1. LiO3 (space group I4_1md): DFT-r2SCAN cell volume per atom 19.9 Å^3/atom; vs measured: LiO3 (Imm2): volume = 9.78 Å³/atom (diffraction)
2. magnesite (MgCO3): r2SCAN0 enthalpy of formation -2.25 eV per atom; vs measured: formation enthalpy = -2.272 eV/atom (trigonal)
3. ScMn2Pt4Ga (space group Cmmm): DFT-PBE D_calc 13.46 g/cm³, energy above the lowest-energy combination of other phases 35 meV per atom, crystal binding energy relative to isolated atoms 5.28 eV per atom, density of states at the Fermi level 0.28 per eV per atom
4. RuNiAsO6 (space group P312): r2SCAN+U enthalpy of formation -1.28 eV per atom